Calculated properties

| Crystal | Symmetry | System | Theory | Result | experimental value |
|---|---|---|---|---|---|
| lanthanum dioxycarbonate | #63 | - | HSE06 | calculated band gap 5.46 eV | - |
| A15 Ta3Sb | - | (221) surface | r²SCAN | electron work function 3.88 eV | - |
| K2TaSbO6 | #123 | - | r²SCAN | ΔH_f -2.33 eV atom⁻¹ | - |
| KSnSb | #186 | temperature: 600, carriers: electrons, doping: 19 | r²SCAN | best-to-worst-axis S²σ ratio at 600 K from AMSET, at the electron concentration that maximizes the best-axis S²σ 2.3; zT_max (n-type, 600 K, assumed κ_lat) 1.29; conduction-band deformation potential 2.5 eV; electronic relative permittivity ε_el provided to AMSET 9.9; static relative permittivity supplied to AMSET 12.2; effective polar-mode energy E_po 16 meV | - |
| ordered PtSe0.5S0.5 | #132 | - | r2SCAN+rVV10 | rigidity modulus 28 GPa; tensile modulus 79 GPa | - |
| Y3C4I2 | #12 | - | r2SCAN+D4 | mass per unit volume 4.97 g/cm3; E_hull (compound itself excluded from the hull) 45 meV/atom; DOS at the Fermi level 0.20 per eV per atom | - |
| SrHfO3 | Pnma | - | HSE06 | κ_L along a at room temperature (HSE06, BTE) 4.48 W m-1 K-1; BTE-calculated LTC along the b axis at room temperature using HSE06 4.45 W m-1 K-1; c-axis lattice thermal conductivity at room temperature from the Boltzmann transport equation with HSE06 4.33 W m-1 K-1; phonon mean free path at 50% cumulative lattice thermal conductivity at room temperature (BTE, HSE06) 16.3 nm; mean phonon thermal conductivity κ_ph at room temperature for isotopically pure material (Boltzmann transport, HSE06) 4.44 W m-1 K-1; Γ_4ph/Γ_total of heat-carrying modes (300 K, BTE, HSE06) 10.5 % | thermal conductivity = 5.125 W/(m K) (polycrystal, 300 K), thermal conductivity = 5.2 W/(m K) (perovskite, polycrystal, 298 K) |
| IrPtP4 | P21/c | (100) surface | r²SCAN | γ_surf 1.51 J m-2 | - |
| SiC | Pbca | (610) surface | r²SCAN | γ_surf 2.53 J m-2 | SiC (hexagonal, P63mc): mean surface energy = 3 J/m² |
| Cr3N2 | #139 | - | r²SCAN | mass per unit volume 6.14 g/cm3; E_hull (compound itself excluded from the hull) 83 meV/atom; cohesive energy (E_coh) 4.61 eV atom⁻¹; DOS at the Fermi level 0.10 per eV per atom | - |
| LiBe2BO4 | #7 | (210) surface | r²SCAN | γ_surf 1.09 J m-2 | - |
| FePt3Be2 | #123 | - | r2SCAN+DMFT at 600 K with a fixed double counting | resistivity change with the assumed scattering rate scaled by 0.1 28 %; DMFT power factor in the paramagnetic state at 600 K 1.1 μW/(cm K²); paramagnetic DMFT electronic thermal conductivity at 600 K 15.7 W m-1 K-1 | - |